Compound & Symmetry & Case & Theory & Remark & Result & experiment \\
\hline
Ga5InN6 & P2/m & - & r²SCAN & doubtful & hole effective mass (harmonic mean over directions) 0.635 m₀ & - \\
HoPtBi & P4_2/mmc & - & SevenNet-l3i5 (machine-learned potential) & - & E − E(F-43m ordering) 222.3 meV per atom & - \\
In2BAlN4 & I-4 & - & PBEsol+D3 & - & hole effective mass (harmonic mean over directions) 1.058 m₀ & - \\
SnGeSi2O8 & Imm2 & uniaxial strain ∥ [010]: +1.5% & AM05 & - & hole effective mass (harmonic mean over directions) 1.385 m₀; strain energy 2.331 meV per atom; uniaxial stress (tension positive) 5.689 GPa & - \\
LiAg2CuSe2 & P-6m2 & - & GGA-PBEsol & - & volume 16 Å³/atom & - \\
CdZn2S3 & R3 & under biaxial strain of -2% in the (0001) plane & PET-MAD-S 1.6 (machine-learned potential) & - & strain energy 6.814 meV per atom; mean in-plane stress (negative in compression) -2.550 GPa & - \\
Hf2Ti5N7 & C2/m & C2/m-ordered, unlike-pair fraction 48% & WC & doubtful: it includes the strain energy of another functional's geometry & ΔE_f -1.9 eV atom⁻¹ & - \\
sellaite (magnesium fluoride) & - & - & MACE-MPA-0 (machine-learned potential) & without LO-TO splitting & highest-frequency Γ mode without LO–TO splitting 484 cm^-1 & highest zone-centre phonon = 515 cm⁻¹ (polarized Raman scattering at room temperature) \\
ThTc2Si2 & I4/mmm & under biaxial strain of +1.6% in the (001) plane & r²SCAN & - & lattice parameter a 4.354 Å; cell parameter along the c axis 9.491 Å; theoretical density 8.933 g/cm^3; average distance from each atom to its closest neighbor 2.587 Å; d_min(Si–first shell) 2.428 Å; maximum first-shell Si–neighbour separation r_max 2.594 Å & - \\
Sr2HfZrO6 & P4/mcc & under biaxial strain of +1.5% in the (001) plane & GGA-PBE & - & out-of-plane strain ε_⊥ for the (001) orientation -0.731 % & - \\
Fe (iron) & I4/mmm & under biaxial strain of +0.8% in the (001) plane & GGA-PBE & - & lattice parameter a 2.437 Å; cell parameter along the c axis 3.662 Å; theoretical density 8.530 g/cm^3; average distance from each atom to its closest neighbor 2.437 Å; d_min(Fe–first shell) 2.437 Å; maximum first-shell Fe–neighbour separation r_max 2.514 Å & unstrained Fe (α, Im-3m): density = 7.87 g/cm³ \\
LiTi2Te4 & Fd-3m & - & MACE-MPA-0 (machine-learned potential) & - & volume 28 Å³/atom & - \\
Hg4STe3 & P-4m2 & - & PET-MAD-S 1.6 (machine-learned potential) & - & polycrystalline shear modulus in the Voigt-Reuss-Hill approximation 11.40 GPa; Hill-averaged Young's modulus 31.35 GPa; elastic tensor component C11 64.23 GPa; elastic tensor component C12 23.64 GPa; elastic tensor component C13 37.30 GPa; elastic tensor component C33 49.70 GPa & - \\
WMoSe3Te & - & freestanding sheet, uniaxially strained by +1.5% along a shortest lattice vector, transverse dimensions unchanged & GGA-PBE & doubtful & electron affinity χ 4.0 eV & - \\
NaLiMn2O4 & P2 & -3% uniaxial strain along [001] & HSEsol & - & highest spin magnetic moment among all atomic sites 3.706 μ_B & - \\
Zn3HgTe4 & Amm2 & Imm2 order & MACE-MPA-0 (machine-learned potential) & - & volume 32 Å³/atom & - \\